At the HSE06@PBE level, antifluorite lithium sulfide shows a calculated smallest valence-to-conduction band gap at the same k-point of 5.322 eV.
According to r2SCAN+rVV10, Pb substituting for In in Sr2Pd2In in C2/c (25% Pb) has an electronic density of states near the Fermi level (within about 0.4 eV) of 0.442 states/eV per atom.
At the DFT (LDA) level, a tin-for-scandium substitution (12-fold site) in ScBAs2 in Cm, no. 8 (site fraction 1/9) (remark: doubtful: it includes the strain energy of another functional's geometry) shows a substitutional energy of 3.08 eV.
According to vdW-DF-cx, SnPtS4 in P2/m, no. 10 has a formation energy of -0.56 eV per atom.
At the DFT (PBE) level, the (0001) facet of Re3Ni in P6_3/mmc, no. 194 (6.6 Å thick) shows a calculated band gap of 0.00 eV.
According to MACE-MPA-0 (machine-learned potential), InCu3O2 in R-3m, no. 166 (remark: without LO-TO splitting) has a highest optical phonon frequency at Γ of 610 cm^-1.
At the LAK level, RuB2-type osmium diboride shows an electronic density of states near the Fermi level (within about 0.4 eV) of 0.193 states/eV per atom.
At the DFT (r2SCAN) level, a (110) surface slab of MnCo2Si (about 8 Å thick, with nickel in place of the outermost cobalt) shows an electronic density of states near the Fermi level (within about 0.2 eV) of 0.464 states/eV per atom, a spin polarization P close to the Fermi level of -2.68 % and a largest atomic spin magnetic moment of 3.768 μ_B.
According to DFT (PBEsol), the (11-20) facet of ScAgS2 in R3m, no. 160 (5.5 Å thick) has a mean NN distance of 2.418 Å, a film thickness measured between the outermost atomic centers of 4.090 Å and a minimum nearest-neighbour distance of 2.356 Å.
At the LAK level, V2Te3 in R-3, no. 148 shows a net magnetization of 0.82 μB per atom.
At the DFT (r2SCAN) level, a (001) film of NiSi (about 11 Å thick, with Pt for the outermost Ni) shows an electronic density of states near the Fermi level (within about 0.2 eV) of 0.300 states/eV per atom.
At the DFT (PBEsol) level, Ga5AlP4As2 in P3m1 shows a single-crystal elastic constant C13 of 34.94 GPa, a single-crystal elastic constant C33 of 176.4 GPa, a single-crystal elastic constant C44 of 38.13 GPa, a Poisson's ratio (Voigt–Reuss–Hill average) of 0.251 and an estimated Vickers hardness (empirical correlation) of 7.185 GPa.
As measured, SrZrO3 (Pnma) has a volume of 13.79 Å³/atom (diffraction). At the DFT (PBE) level, tetragonal SrZrO3 in I4/mcm shows a cell volume per atom of 14.2 Å³/atom.
Experiment gives bulk CuCl (sphalerite, F-43m) a band gap of 3.4 eV (4.2 K, direct). At the PBE+D3(BJ) level, a sheet of CuCl in P42/ncm (1 layer) shows a calculated smallest valence-to-conduction band gap at the same k-point of 2.564 eV.
At the DFT (r2SCAN) level, a two-dimensional crystal of SnPbGe6S3Se5 (remark: doubtful: it relaxed to a cell whose proportions differ from the given one's by over 8%) shows a hole effective mass (harmonic mean over directions) of 0.770 m0 and a ΔE_mix vs. isostructural 2D Sn2Ge6S3Se5 and 2D Pb2Ge6S3Se5 of -0.992 meV per atom.
At the DFT (LDA) level, the (110) facet of tantalum pentoxide in Cmmm, no. 65 (11.0 Å thick) shows a surface energy per unit area of 0.85 J/m².